{"formula": "VWO5", "sg": "Pmc21", "xc": "r²SCAN", "remark": "doubtful: it includes the strain energy of another functional's geometry", "E_form [eV/atom]": -2.3}
{"formula": "CsInNb₂O₇", "sg": "P4/mmm", "xc": "MACE-MPA-0 (machine-learned potential)", "remark": "without LO-TO splitting", "maximum zone-center phonon frequency (no LO-TO splitting) [cm⁻¹]": 875}
{"formula": "ScOBiS₂", "sg": "P4/nmm", "xc": "HSE", "remark": "doubtful: the k-points may have missed a band edge, or a crossing of bands", "calculated band gap [eV]": 1.2}
{"formula": "SrAl2TiO6", "sg": "P4/mmm", "xc": "GGA-PBE", "cell volume per atom [Å^3/atom]": 10}
{"formula": "ZnBi", "sg": "Pbca", "xc": "GGA-PBEsol", "cell volume per atom [Å^3/atom]": 26, "observed": "ZnBi (P63mc): volume 33.44 Å³/atom (diffraction)"}
{"formula": "MgCdHg8Se10", "sg": "P3m1", "xc": "MACE-MPA-0 (machine-learned potential)", "cell volume per atom [Å^3/atom]": 31}
{"formula": "NbMoS₃Se", "sg": "P3m1", "case": "at 6 GPa", "xc": "PBE+D3(BJ)", "unit cell dimension a [Å]": 3.197, "c-axis length [Å]": 11.52, "density [g/cc]": 5.931, "nearest-neighbor distance averaged over all atoms [Å]": 2.430, "minimum first-shell distance around Mo [Å]": 2.386, "longest center-to-vertex distance in the Mo coordination polyhedron [Å]": 2.511}
{"formula": "HfTiZr₂Se₈", "sg": "I4̄2m", "xc": "HSEsol", "remark": "doubtful: the step to a band edge, which was taken from another method's bands, may not hold here", "calculated min. direct gap [eV]": 0.995}
{"formula": "Ti2HfCN2", "sg": "P3m1", "xc": "PET-OMAD-S (machine-learned potential)", "E_form [eV/atom]": -1.6}
{"formula": "SiGe", "sg": "P3m1", "case": "+0.75% uniaxial strain along [0001]", "xc": "Tersoff (force field)", "remark": "without LO-TO splitting", "maximum zone-center phonon frequency (no LO-TO splitting) [cm⁻¹]": 509, "observed": "Si0.5Ge0.5 (diamond-type random alloy, Fd-3m): highest zone-centre phonon 490 cm⁻¹ (film, 300 K, Raman scattering)"}
{"formula": "SnSb₂Te₄", "sg": "I4̄m2", "case": "-3% uniaxial strain along [001]", "xc": "GGA-PBEsol", "unit cell dimension a [Å]": 6.125, "c-axis length [Å]": 11.83, "density [g/cc]": 6.532, "nearest-neighbor distance averaged over all atoms [Å]": 2.994, "minimum first-shell distance around Te [Å]": 2.945, "longest center-to-vertex distance in the Te coordination polyhedron [Å]": 3.064, "observed": "unstrained SnSb2Te4 (trigonal, R-3m): density 6.493 g/cm³ (calculated from lattice parameters)"}
{"formula": "WMo₃Te₈", "sg": "Imm2", "case": "at 6 GPa", "xc": "r2SCAN+rVV10", "longest center-to-vertex distance in the W coordination polyhedron [Å]": 2.698, "relative change in volume ΔV/V_0 [%]": -10.32}
{"formula": "TiAl", "sg": "P6̄m2", "case": "-1% biaxial strain in the (0001) plane", "xc": "PET-OMat-S (machine-learned potential)", "E_strained − E_unstrained [meV per atom]": 2.054, "half-trace of the in-plane stress tensor (compression negative) [GPa]": -2.016}
{"formula": "SnGe₂", "sg": "P6̄m2", "xc": "PET-MAD-S 1.6+D3(BJ) (machine-learned potential)", "cell volume per atom [Å^3/atom]": 27}
{"formula": "HgCdSTe", "sg": "P-4m2", "xc": "MACE-MPA-0 (machine-learned potential)", "elastic stiffness constant C44 [GPa]": 18.16, "ν_H": 0.345, "longitudinal sound velocity v_l (polycrystalline) [km/s]": 2.983, "transverse sound velocity v_t of the polycrystalline aggregate [km/s]": 1.449, "elastic Debye temperature θ_D [K]": 153.4}
{"formula": "LaYS₃", "sg": "P3m1", "case": "+1% uniaxial strain along [11-20]", "xc": "GGA-PBEsol", "average strain perpendicular to the loading direction [%]": -0.457}